| crystal | symmetry | case | functional | remark | result | experimental value |
|---|---|---|---|---|---|---|
| wurtzite CdS | - | ε<sub>biax</sub> = +3% in the (0001) plane | CHGNet 0.3.0+D3(BJ) (machine-learned potential) | - | E<sub>strained</sub> − E<sub>unstrained</sub> 9.506 meV/atom; average in-plane stress (tensile positive) 1.606 GPa | - |
| ZrSb2 | Fddd | - | PBE | - | density ρ 7.880 g/cc; mean nearest-neighbour (NN) spacing 3.103 Å; lattice parameter a 5.627 Å; unit-cell parameter b 9.392 Å; cell parameter along the c axis 10.68 Å; ⟨d⟩ from the Sb site to its 10 NNs 3.163 Å | - |
| ZrPtS2Se2 | P3m1 | - | r2SCAN+D3(BJ) | - | density ρ 6.407 g/cc; mean nearest-neighbour (NN) spacing 2.521 Å; lattice parameter a 3.668 Å; cell parameter along the c axis 11.30 Å; ⟨d⟩ from the Zr site to its 6 NNs 2.615 Å | - |
| KSrZrNbO<sub>6</sub> | F-43m, #216 | - | LAK | doubtful | hole conductivity effective mass (directional harmonic mean) 1.459 m_0 | - |
| ordered LiTa<sub>0.5</sub>Nb<sub>0.5</sub>O<sub>3</sub> | C2, #5 | +3.6% axial strain in the [010] direction | HSE06@PBE | - | calculated direct band gap 5.815 eV | - |
| Rb<sub>2</sub>S<sub>3</sub> | Cmc2<sub>1</sub>, #36 | ε<sub>biax</sub> = -0.5% in the (100) plane | HSE06@PBE | - | calculated band gap E<sub>g</sub> 2.3 eV | - |
| ordered In<sub>0.8</sub>Al<sub>0.2</sub>As | I-4m2, #119 | -0.8% axial strain in the [100] direction | MACE-MPA-0 (machine-learned potential) | - | E<sub>strained</sub> − E<sub>unstrained</sub> 0.362 meV/atom; axial stress under uniaxial loading (tensile positive) -0.511 GPa | - |
| vacancy-ordered double perovskite Cs<sub>2</sub>PtI<sub>6</sub> | - | ε<sub>biax</sub> = +0.8% in the (111) plane | LDA | - | E<sub>strained</sub> − E<sub>unstrained</sub> 0.687 meV/atom; average in-plane stress (tensile positive) 0.378 GPa | - |
| ordered Cd<sub>0.5</sub>Zn<sub>0.5</sub>SnO<sub>3</sub> | R3, #146 | ε<sub>biax</sub> = +1% in the (10-10) plane | PBEsol | - | E<sub>strained</sub> − E<sub>unstrained</sub> 1.372 meV/atom; average in-plane stress (tensile positive) 2.004 GPa | - |
| S | P3<sub>1</sub>21, #152 | - | LDA | - | density ρ 2.507 g/cc; mean nearest-neighbour (NN) spacing 2.081 Å; lattice parameter a 4.080 Å; cell parameter along the c axis 4.421 Å; ⟨d⟩ from the S site to its 2 NNs 2.081 Å | S (S8 molecular solid, Fddd): density = 2.07 g/cm³ (298 K) |
| ordered Zr<sub>0.25</sub>Ti<sub>0.75</sub>O<sub>2</sub> | Cm, #8 | ε<sub>biax</sub> = +3% in the (010) plane | PBEsol | - | hole conductivity effective mass (directional harmonic mean) 2.325 m_0; E<sub>strained</sub> − E<sub>unstrained</sub> 16.59 meV/atom; average in-plane stress (tensile positive) 6.887 GPa | - |
| ordered WS<sub>0.75</sub>Se<sub>1.25</sub> | Pm, #6 | +3.6% shear, axes [010] and [001] | r2SCAN+rVV10 | - | calculated band gap E<sub>g</sub> 0.9 eV | - |
| 18H-SiC | - | ε<sub>biax</sub> = +2% in the (11-20) plane | PBEsol | - | lattice parameter a 3.122 Å; cell parameter along the c axis 46.27 Å; density ρ 3.110 g/cc; mean nearest-neighbour (NN) spacing 1.898 Å; shortest Si–X distance (X in the first shell) 1.898 Å; maximum first-shell Si–neighbour separation r<sub>max</sub> 1.928 Å | unstrained SiC (19H, P3m1): a = 3.08, c = 47.85 Å; unstrained SiC (mixed 4H and 6H, P63mc): density = 3.21 g/cm³ (ceramic, sintered with 1.5 wt% C added, about 0.6 wt% O in powder) |
| fluorite-type CuAl<sub>2</sub> | - | - | PBEsol | - | cell volume per atom 16 Å³/atom | CuAl2 (I4/mcm): volume = 14.96 Å³/atom (diffraction) |
| ordered PdGe<sub>0.5</sub>Si<sub>0.5</sub> | P2<sub>1</sub>, #4 | biaxially strained by +2.4% in the (001) plane, cell otherwise fixed | LDA | - | mean density of states in a window of roughly ±0.2 eV centred on E<sub>F</sub> 0.317 states/eV per atom | - |
| Hf3ZrSe8 | I-42m | - | LDA | doubtful: it includes the strain energy of another functional's geometry | ΔE<sub>f</sub> -1.1 eV atom⁻¹ | - |